Simulation summary

| Crystal | Space group | System | Theory | Remark | Result | experiment |
|---|---|---|---|---|---|---|
| Ta2Ni5Pd | No. 123 | - | r2SCAN | - | bulk modulus 239 GPa | - |
| Ir3Pt5P3(001) slab | No. 47 | - | r2SCAN | - | surface energy 1.08 J/m2 | - |
| ZnSnP2 | No. 164 | - | r²SCAN+rVV10 | - | density 4.58 g/cm³; energy above competing phases 108 meV/atom; cohesive energy 3.22 eV/atom; states at Fermi level 0.17 per eV per atom | ZnSnP2 (chalcopyrite, I-42d): density 4.52 g/cm³ (298 K, X-ray) |
| TiNiZn2(110) slab | No. 216 | - | RPBE | - | adsorption energy of N by RPBE -1.90 eV | - |
| Li3TeF | Pm-3m | - | r2SCAN | - | bulk modulus 42 GPa | - |
| LuBi3O6 | No. 8 | - | r²SCAN+U | - | shear modulus 34 GPa; Young's modulus 85 GPa | - |
| TiNb6MoO20 | No. 6 | - | rev-vdW-DF2 | - | calculated band gap 1.66 eV | - |
| PdRhO4 | No. 10 | - | r2SCAN | the magnetic order is undecided | largest atomic moment 0.42 μB; magnetisation 0.18 T; size of the spin polarisation at Fermi level 66 %; lead of parallel spins over the best other order 1 meV per magnetic atom | - |
| CdZn7P16 | No. 5 | - | HSE06 | - | calculated band gap with spin-orbit coupling 2.04 eV | - |
| NaLuP2S6 | R3 | (0001) surface | r²SCAN+rVV10 | - | surface energy 0.12 J/m2 | - |
| La4CdGa3 | Cm | - | r2SCAN | - | bulk modulus 47 GPa | - |
| Rh3Ir(10-10) slab | No. 194 | - | r2SCAN | - | surface energy 2.29 J/m2 | - |
| RbNaAl2Si2 | Pmma | - | r2SCAN | - | shear modulus 15 GPa; Young's modulus 37 GPa | - |
| RbMgSb | No. 129 | gap: HSE06, wavelength: 589, thickness: 500 | an independent-particle absorption spectrum (r²SCAN, shifted to HSE06's gap) | - | calculated height of the onset of absorption above the band gap 0.33 eV; refractive index at 589 nm 3.17; birefringence at 589 nm 0.204 | - |
| Th3N4 | No. 220 | - | HSE06 | - | calculated band gap 2.71 eV | Th3N4 (R-3m): band gap 1.7 eV |
| CuVMoO5(TeO3) | No. 14 | (10-2) facet, on: cation | r2SCAN | - | adsorption energy of H2O on a metal or metalloid ion -0.78 eV; adsorption energy of NH3 on a metal or metalloid ion -1.26 eV; adsorption energy of H2O on a metal or metalloid ion less that of NH3 0.48 eV | - |